formula, space group, system, theory, remark, result, experiment
cubic Cr₂Ca₃Si₃O₁₂, Ia3̄d, -, LAK, -, G_iso 97.2 GPa; E (polycrystalline average) 243 GPa; orientation-averaged Poisson's ratio 0.251; elastic stiffness c11 314 GPa; elastic stiffness c12 87.3 GPa; elastic stiffness c13 87.3 GPa, "shear modulus = 92 GPa (uvarovite, garnet, single crystal, 298 K), C11 = 304 GPa (uvarovite, garnet, single crystal, 298 K), C12 = 91 GPa (uvarovite, garnet, single crystal, 298 K)"
Li3N, P6/mmm, on the r2SCAN structure, RPA, -, binding energy per atom relative to free atoms 2.71 eV atom⁻¹, -
defect chalcopyrite HgIn2Te4, I-4, -, r2SCAN0, -, calculated electronic band gap 2.17 eV, "band gap = 0.86 eV (defect chalcopyrite, 298 K, structure assignment uncertain)"
1T-TiTe₂, P3̄m1, -, SCAN, -, unit cell dimension a 3.768 Å; unit-cell parameter c 6.867 Å, "a = 3.766, c = 6.491 Å (octahedral coordination)"
η-Ni₃Ti, P6₃/mmc, -, LDA, -, atomic volume 10.9 Å³ per atom, volume = 11.67 Å³/atom (diffraction)
K3B6O10Cl, R3m, on the r2SCAN structure, LC-ωPBE, -, calculated lowest direct bandgap 12.56 eV, -
CdEr₂S₄ spinel, -, -, HSEsol, -, unit cell dimension a 11.053 Å, a = 11.118 Å (X-ray powder diffraction)
zircon-type LuPO₄, -, -, optB88-vdW, -, G_iso 71.8 GPa; E (polycrystalline average) 187 GPa; orientation-averaged Poisson's ratio 0.300; elastic stiffness c11 294 GPa; elastic stiffness c12 31.9 GPa; elastic stiffness c13 102 GPa, "shear modulus = 73.3 GPa (Hill average of elastic constants measured by Brillouin scattering), Young's modulus = 192.1 GPa (Hill average of elastic constants measured by Brillouin scattering), Poisson's ratio = 0.31 (Hill average of elastic constants measured by Brillouin scattering), C11 = 320 GPa (Brillouin scattering), C12 = 36 GPa (Brillouin scattering), C13 = 115 GPa (Brillouin scattering)"
rock-salt RbBr, Fm-3m, -, HSE, -, formation enthalpy -1.90 eV atom⁻¹, "formation enthalpy = -394.6 kJ/mol (cubic, 298 K)"
tetragonal Ag₂KSbS₄, I4̄2m, -, GGA-PBEsol, -, unit cell dimension a 6.699 Å; unit-cell parameter c 8.816 Å, "a = 6.886, c = 8.438 Å (diffraction)"
rock-salt NaF, Fm-3m, -, r2SCAN+D3, without LO-TO splitting, highest phonon wavenumber at q = 0 (without LO–TO splitting) 275 cm-1, highest zone-centre phonon = 250.5 cm⁻¹
fluorite CeO₂, -, -, LDA, -, highest zone-center phonon frequency with LO-TO splitting 545 cm-1; longitudinal optical phonon frequency at the Γ point 545 cm-1, zone-centre LO phonon = 597 cm⁻¹ (F1u mode)